PBE+U run on monoclinic hafnium titanium oxide HfTiO4 (C2/m, no. 12), (100) surface plane, slab thickness = 12.2 Å finished: CBM depth below vacuum = 2.96 eV
DFT-PBEsol run on rhombohedral Hf5C2N3 (R-3m, no. 166), (100) surface plane, slab thickness = 8.3 Å finished: work function φ = 4.54 eV
DFT-PBE run on rhombohedral chromium molybdenum silicide Cr3Mo3Si2 (R32, no. 155) finished: ΔH_f = -0.29 eV atom⁻¹
DFT-PBEsol run on Zr2CS MAX phase (P63/mmc, no. 194), nitrogen dopant on a sulfur site (N(S)), sublattice concentration 1/8 finished: energy of substitution = 1.65 eV
PBE+D3(BJ) run on Hf2VS4Se2 (Cm), sheet, 1 layer finished: average DOS within approximately ±0.2 eV of the Fermi level = 0.500 states/eV per atom, spin polarization around the Fermi energy = 86.79 %, maximum local spin moment = 1.091 μ_B
r2SCAN+rVV10 run on cubic hafnium cobalt silicide HfCoSi (F-43m, no. 216), (110) surface plane, slab thickness = 8.2 Å finished: average DOS within approximately ±0.2 eV of the Fermi level = 0.678 states/eV per atom, maximum local spin moment = 0.001 μ_B
DFT-PBE run on cubic calcium silicide CaSi2 (P4332, no. 212), neutral calcium vacancy (V(Ca)), 24-atom host supercell, Si-rich regime (remark: doubtful) finished: defect formation energy = 1.31 eV
DFT-PBE run on tetragonal LiLaIn6 intermetallic (P4/mmm, no. 123), neutral indium vacancy (V(In)) (next to 8 In and 4 La), 32-atom cell, chemical potentials of the pure elements (remark: doubtful: it includes the strain energy of another functional's geometry) finished: defect formation energy = 0.55 eV
PBE+D3(BJ) run on monoclinic hafnium tin selenide HfSn3Se8 (P2/m, no. 10), two-dimensional crystal, 1 ML (remark: doubtful: the gap is so narrow that the bands may be crossed or inverted) finished: calculated direct band gap = 0.684 eV
DFT-PBE run on monoclinic yttrium cadmium zirconium oxide Y2CdZrO6 (P21/c, no. 14) finished: lowest zone-center optical phonon frequency (negative if imaginary) = 19.04 cm⁻¹, ⟨ε_∞⟩ = 4.660
DFT-r2SCAN run on cubic YTh3 intermetallic (Pm-3m, no. 221), (111) surface plane, slab thickness = 5.7 Å finished: average nearest-neighbor distance = 3.403 Å, extent of the slab's atomic coordinates along the surface normal = 3.191 Å, minimum atomic pair distance r_min = 3.368 Å
AM05 run on fluorite-type CoSi2 (Fm-3m, no. 225), (111) surface plane, slab thickness = 9.2 Å finished: average DOS within approximately ±0.2 eV of the Fermi level = 0.670 states/eV per atom
AM05 run on WC-type NbN (P-6m2, no. 187), (11-20) surface plane, slab thickness = 13.3 Å finished: average DOS within approximately ±0.2 eV of the Fermi level = 0.390 states/eV per atom
DFT-PBE run on orthorhombic niobium vanadium tungsten silicide NbV2WSi8 (Pmmm, no. 47) finished: average DOS within approximately ±0.4 eV of the Fermi level = 0.342 states/eV per atom
HSEsol run on orthorhombic Sr2Si, (010) surface plane, slab thickness = 7.7 Å finished: CBM depth below vacuum = 2.64 eV
DFT-PBE run on trigonal titanium tin selenide TiSnSe (P3m1, no. 156), chlorine dopant on a selenium site (Cl(Se)), sublattice concentration 1/9 finished: average DOS within approximately ±0.4 eV of the Fermi level = 0.636 states/eV per atom
DFT-PBEsol run on Mo, (111) surface plane, slab thickness = 7.2 Å finished: work function φ = 4.19 eV [measured: work function = 4.2 eV (bcc, single crystal, (111) face, clean surface, relative to the tip's average work function, probe-hole field emission microscopy)]
DFT-PBEsol run on trigonal Pb3C2Ge (P3m1, no. 156), (11-20) surface plane, slab thickness = 7.8 Å (remark: doubtful: the gap is so narrow that the bands may be crossed or inverted) finished: calculated direct band gap = 0.171 eV
DFT-PBEsol run on monoclinic Mg2AlIn intermetallic (P2/m, no. 10) finished: length of lattice vector a = 5.142 Å, b = 3.201 Å, c-axis lattice parameter = 5.497 Å
DFT-PBEsol run on orthorhombic tantalum niobium germanide Ta2NbGe6 (C222, no. 21), (001) surface plane, slab thickness = 6.8 Å (remark: doubtful: it includes the strain energy of another functional's geometry) finished: γ_surf = 2.13 J m⁻²
RPBE run on LaAlO3 (I4/mcm), neutral Al vacancy, 40-atom cell finished: net spin magnetic moment per cell = 2.998 μ_B, maximum local spin moment = 0.204 μ_B
PBE+D3(BJ) run on 2H-WS2 (P63/mmc, no. 194), phosphorus dopant on a sulfur site (P(S)), 1-in-16 doping, with +2% equibiaxial strain parallel to (0001) finished: energy of substitution = 1.72 eV
LDA (VWN) run on Bi3SbTe6 (Pm) finished: calculated E_gap = 0.17 eV
DFT-r2SCAN run on vacancy-ordered double perovskite Rb2WCl6 (Fm-3m, no. 225) (remark: doubtful) finished: average DOS within approximately ±0.4 eV of the Fermi level = 0.777 states/eV per atom
PET-OMAD-S (machine-learned potential) run on orthorhombic Li4Ca4SbPAs2 (Fmm2, no. 42) finished: volume = 21.4 A^3/atom
DFT-PBEsol run on orthorhombic nickel tin bismuth antimonide Ni6Sn2BiSb (Pmm2, no. 25) finished: ΔH_f = -0.13 eV atom⁻¹
DFT-r2SCAN run on chalcopyrite AgInS2 (I-42d, no. 122), (110) surface plane, slab thickness = 6.3 Å finished: valence band maximum below the vacuum level = 6.08 eV
DFT-r2SCAN run on rhombohedral yttrium scandium aluminum oxide Y2ScAlO6 (R3, no. 146), neutral yttrium vacancy (V(Y)) (site 2 of 2), periodic cell with 40 atoms finished: net spin magnetic moment per cell = 3 μ_B, maximum local spin moment = 0.584 μ_B
DFT-PBE run on trigonal Cu2Al3 intermetallic (P-3m1, no. 164) finished: average DOS within approximately ±0.2 eV of the Fermi level = 0.285 states/eV per atom
SevenNet-0 (machine-learned potential) run on α-quartz BeF2 finished: volume = 12.1 A^3/atom [measured: volume = 11.21 Å³/atom (100 K, diffraction)]
DFT-PBEsol run on LiGaS2 (R3m) finished: volume = 20.0 A^3/atom [measured: LiGaS2 (Pna21): volume = 20.01 Å³/atom (diffraction)]
DFT-PBE run on tetragonal Ga2PSb (P-4m2, no. 115), neutral lithium in an interstitial position (Li(i)), 32-atom cell, chemical potentials of the pure elements finished: defect formation energy = -0.12 eV